Simulation summary

Crystal	Space group	Method	Result	expt.
Au3Rb2CsAs2	#12	DFT-r2SCAN	onset of strong absorption (10 per μm) 2.081 eV; reflectance at 589 nm 36.00 %; refractive index at 589 nm 3.922; extinction coefficient at 589 nm 0.535; refractive index at 193 nm 1.361; extinction coefficient at 193 nm 1.135	-
CuBC4N4	P-43m	GW (G₀W₀@r2SCAN)	onset of strong absorption (10 per μm) 5.144 eV; reflectance at 589 nm 7.587 %; refractive index at 589 nm 1.760; extinction coefficient at 589 nm 0.000; refractive index at 193 nm 1.603; extinction coefficient at 193 nm 0.941	-
Ag2BeSiSe4	#82	DD-RSH-CAM	onset of strong absorption (10 per μm) 3.648 eV; reflectance at 589 nm 20.45 %; refractive index at 589 nm 2.651; extinction coefficient at 589 nm 0.000; refractive index at 193 nm 2.345; extinction coefficient at 193 nm 1.626	-
CaHF	F-43m	DFT-PBEsol	onset of strong absorption (10 per μm) 4.940 eV; reflectance at 589 nm 7.833 %; refractive index at 589 nm 1.777; extinction coefficient at 589 nm 0.000; refractive index at 193 nm 2.123; extinction coefficient at 193 nm 0.480	-
Pb3Mg2Se3TeS	#44	DFT-PBEsol	onset of strong absorption (10 per μm) 1.585 eV; reflectance at 589 nm 50.67 %; refractive index at 589 nm 5.269; extinction coefficient at 589 nm 1.851; refractive index at 193 nm 1.589; extinction coefficient at 193 nm 1.983	-
WTeO6	R-3	DFT-PBEsol	onset of strong absorption (10 per μm) 2.614 eV; reflectance at 589 nm 24.29 %; refractive index at 589 nm 2.944; extinction coefficient at 589 nm 0.004; refractive index at 193 nm 1.136; extinction coefficient at 193 nm 0.932	-
ZrZnCu2Se4	#121	DFT-r2SCAN	onset of strong absorption (10 per μm) 1.959 eV; reflectance at 589 nm 38.00 %; refractive index at 589 nm 4.053; extinction coefficient at 589 nm 0.786; refractive index at 193 nm 1.639; extinction coefficient at 193 nm 1.505	-
antiperovskite SnCa3O	#221	PBE0	onset of strong absorption (10 per μm) 1.126 eV; reflectance at 589 nm 32.88 %; refractive index at 589 nm 3.136; extinction coefficient at 589 nm 1.258; refractive index at 193 nm 1.245; extinction coefficient at 193 nm 1.796	-
Ta2Sr3O8	#166	DFT-HSE06	onset of strong absorption (10 per μm) 7.184 eV; reflectance at 589 nm 8.553 %; refractive index at 589 nm 1.827; extinction coefficient at 589 nm 0.000; refractive index at 193 nm 2.242	-
RhIr3P8	#1	GW (G₀W₀@r2SCAN)	onset of strong absorption (10 per μm) 2.190 eV; reflectance at 589 nm 41.71 %; refractive index at 589 nm 4.625; extinction coefficient at 589 nm 0.307; refractive index at 193 nm 2.240; extinction coefficient at 193 nm 2.655	-
pyrochlore Ti2Lu2O7	-	DD-r2SCANH	onset of strong absorption (10 per μm) 4.900 eV; reflectance at 589 nm 14.38 %; refractive index at 589 nm 2.222; extinction coefficient at 589 nm 0.000; refractive index at 193 nm 2.007; extinction coefficient at 193 nm 1.127	-
AgCuNa10As4	#10	DFT-r2SCAN	onset of strong absorption (10 per μm) 1.896 eV; reflectance at 589 nm 33.77 %; refractive index at 589 nm 3.548; extinction coefficient at 589 nm 0.864; refractive index at 193 nm 0.941; extinction coefficient at 193 nm 1.760	-
CuAgZnZrSe4	C2	SG4	onset of strong absorption (10 per μm) 1.818 eV; reflectance at 589 nm 40.65 %; refractive index at 589 nm 4.107; extinction coefficient at 589 nm 1.264; refractive index at 193 nm 1.929; extinction coefficient at 193 nm 1.490	-
Al6As5N	#157	PBE0	onset of strong absorption (10 per μm) 3.998 eV; reflectance at 589 nm 23.60 %; refractive index at 589 nm 2.890; extinction coefficient at 589 nm 0.000; refractive index at 193 nm 2.479; extinction coefficient at 193 nm 2.909	-
Ca3SeC3	#187	rSCAN	onset of strong absorption (10 per μm) 2.281 eV; reflectance at 589 nm 24.73 %; refractive index at 589 nm 2.978; extinction coefficient at 589 nm 0.028; refractive index at 193 nm 2.065; extinction coefficient at 193 nm 1.498	-
ordered Zn0.2Cd0.8Se0.8S0.2	#82	DFT-r2SCAN	onset of strong absorption (10 per μm) 2.877 eV; reflectance at 589 nm 21.22 %; refractive index at 589 nm 2.679; extinction coefficient at 589 nm 0.260; refractive index at 193 nm 1.843; extinction coefficient at 193 nm 1.750	-
SiN	#58	DFT-r2SCAN	onset of strong absorption (10 per μm) 3.657 eV; reflectance at 589 nm 15.51 %; refractive index at 589 nm 2.300; extinction coefficient at 589 nm 0.000; refractive index at 193 nm 2.193; extinction coefficient at 193 nm 0.744	SiN (phase not stated): refractive index = 2.2 (at 1550 nm, LPCVD film, nominal composition)
Mg4NbSbAs6	Cm	HLE17	onset of strong absorption (10 per μm) 1.514 eV; reflectance at 589 nm 33.23 %; refractive index at 589 nm 3.047; extinction coefficient at 589 nm 1.369; refractive index at 193 nm 1.683; extinction coefficient at 193 nm 1.788	-
Ag2CdGeS4	Pmn21	DFT-r2SCAN	onset of strong absorption (10 per μm) 2.743 eV; reflectance at 589 nm 21.80 %; refractive index at 589 nm 2.735; extinction coefficient at 589 nm 0.200; refractive index at 193 nm 2.313; extinction coefficient at 193 nm 1.554	-
β-MoMgO4	-	SCAN	onset of strong absorption (10 per μm) 4.334 eV; reflectance at 589 nm 12.66 %; refractive index at 589 nm 2.105; extinction coefficient at 589 nm 0.000; refractive index at 193 nm 2.054; extinction coefficient at 193 nm 0.710	refractive index = 1.83 (powder, at 589 nm, middle principal value, grain immersion in white light)
Ag2HgSiS4	Pmn21	HSE12s	onset of strong absorption (10 per μm) 3.176 eV; reflectance at 589 nm 20.76 %; refractive index at 589 nm 2.674; extinction coefficient at 589 nm 0.026; refractive index at 193 nm 2.536; extinction coefficient at 193 nm 1.384	-
AlRaSiH	#156	DFT-r2SCAN	onset of strong absorption (10 per μm) 1.566 eV; reflectance at 589 nm 42.03 %; refractive index at 589 nm 4.323; extinction coefficient at 589 nm 1.222; refractive index at 193 nm 0.950; extinction coefficient at 193 nm 1.678	-
ordered SrGaTa0.5Nb0.5O5	#2	DFT-PBEsol	onset of strong absorption (10 per μm) 4.010 eV; reflectance at 589 nm 14.68 %; refractive index at 589 nm 2.242; extinction coefficient at 589 nm 0.000; refractive index at 193 nm 1.741; extinction coefficient at 193 nm 1.066	-
In2AlAsSb2	P1	DFT-HSE06	onset of strong absorption (10 per μm) 1.958 eV; reflectance at 589 nm 38.61 %; extinction coefficient at 589 nm 0.668; refractive index at 193 nm 1.015; extinction coefficient at 193 nm 2.423	-